Calculated properties

formula & space group & system & theory & remark & top optical phonon [cm-1] & lab value \\
\hline
InSc$_{4}$N$_{5}$ & C2/m & - & PET-MAD-S 1.6 (machine-learned potential) & without LO-TO splitting & 599 & - \\
GeSiC$_{2}$ & P3m1 & +2.4% isotropic strain within the (11$\bar{2}$0) plane & GFN1-xTB (tight binding) & without LO-TO splitting & 657 & - \\
Ga$_{5}$InAs$_{2}$Sb$_{4}$ & P3m1 & - & PET-MAD-S 1.6 (machine-learned potential) & without LO-TO splitting & 256 & - \\
yttrium oxide iodide (YOI) & P4/nmm & - & PBE+D3(BJ) & without LO-TO splitting & 507 & - \\
B3 aluminium antimonide & - & - & PET-OMAD-S (machine-learned potential) & without LO-TO splitting & 309 & highest zone-centre phonon 319 cm⁻¹ (infrared reststrahlen reflectivity) \\
AlB2-type scandium diboride & - & [1$\bar{1}$00] axis strained by -1.5%, remaining dimensions unchanged & PBEsol & without LO-TO splitting & 821 & - \\
HfNbO4 & I41/a & - & MACE-MPA-0 (machine-learned potential) & without LO-TO splitting & 628 & - \\
ScYN$_{2}$ & P4/mmm & [100] axis strained by -4.5%, remaining dimensions unchanged & PBE & without LO-TO splitting & 527 & - \\
ReMoS$_{4}$ & - & sheet, isotropic in-plane strain of +1.6% & PET-OMAD-S (machine-learned potential) & without LO-TO splitting & 405 & - \\
wurtzite CdSe & P63mc & +1.6% biaxial strain in the (0001) plane, other dimensions held & PET-MAD-S 1.6 (machine-learned potential) & without LO-TO splitting & 175 & - \\
Al$_{4}$Sb$_{3}$As & Amm2 & -0.8% isotropic strain within the (001) plane & PET-OMAD-S (machine-learned potential) & without LO-TO splitting & 351 & - \\
Al$_{3}$Pt$_{2}$ & P$\bar{3}$m1 & -0.8% isotropic strain within the (0001) plane & PBEsol & without LO-TO splitting & 357 & - \\